Simulation summary

Al3BN2P2 (space group No. 156) by HSE => calculated energy gap 0.00 eV
ScAgGa (space group Immm), (100) surface, 6.7 Å film by vdW-DF2 => calculated energy gap 0.00 eV
Co8Au (space group I4/mmm), (001) surface, 7.1 Å film by GGA-PBEsol => calculated energy gap 0.00 eV
(0001) RhSr3N3 surface (space group No. 176), d_slab = 5.3 Å by HSE (remark: doubtful) => calculated energy gap 0.31 eV
(110) SnPb4SeTe4 surface (space group No. 107), d_slab = 12.7 Å by r²SCAN => calculated energy gap 0.95 eV
(100) Zn3Se2Te surface (space group No. 119), d_slab = 4.1 Å by r²SCAN => calculated energy gap 2.52 eV
(110) RuY2Ca surface (space group No. 123), d_slab = 4.8 Å by HISS => calculated energy gap 0.00 eV
(10-10) Fe3Cr3GeAs2 surface (space group No. 189), d_slab = 10.2 Å by HSE => calculated energy gap 0.00 eV
(100) Al2GaN3 surface (space group No. 119), d_slab = 6.3 Å by HISS => calculated energy gap 4.10 eV; vs experimental value: Al2GaN3 (alloy, P63mc): band gap = 4.87 eV (film, optical transmittance and reflectance)
La2SeSTe4 (space group No. 38), ultrathin sheet, layer count 1 by HSE06+D3(BJ) => calculated energy gap 0.00 eV
(100) CrB-type GaSc surface, d_slab = 4.0 Å by HSE => calculated energy gap 0.00 eV
(11-20) GaZr2N surface (space group No. 160), d_slab = 6.4 Å by GGA-PBEsol => calculated energy gap 0.00 eV
Rh5Cr (space group No. 189) by HSE12s => calculated energy gap 0.00 eV
(001) VCa3N3 surface (space group No. 63), d_slab = 12.5 Å by r²SCAN => calculated energy gap 0.39 eV
Al4AgCu3Pt2Rh2Ti4 (space group No. 121) by HISS+SOC => calculated energy gap 0.00 eV
(010) LaBa3O4 surface (space group No. 31), d_slab = 7.6 Å by optPBE-vdW => calculated energy gap 0.00 eV
(110) ZnPt5 surface (space group No. 123), d_slab = 9.7 Å by GGA-PBEsol => calculated energy gap 0.00 eV
(10-10) SnIn6 surface (space group No. 148), d_slab = 8.1 Å by GGA-PBEsol => calculated energy gap 0.00 eV
MgCdTeSe (space group Cc) by DSH => calculated energy gap 2.75 eV
Al4GaBP6 (space group No. 8) by r²SCAN => calculated energy gap 1.34 eV
(100) SnAg2BeS4 surface (space group No. 121), d_slab = 7.9 Å by r²SCAN => calculated energy gap 1.01 eV
Ge2SbTe3 (space group P21/m) by r²SCAN => calculated energy gap 0.00 eV
(11-20) GaPdRu2Sc4 surface (space group No. 166), d_slab = 9.1 Å by HSE => calculated energy gap 0.00 eV
(11-20) Cu7Pd2 surface (space group No. 162), d_slab = 4.5 Å by HSE => calculated energy gap 0.00 eV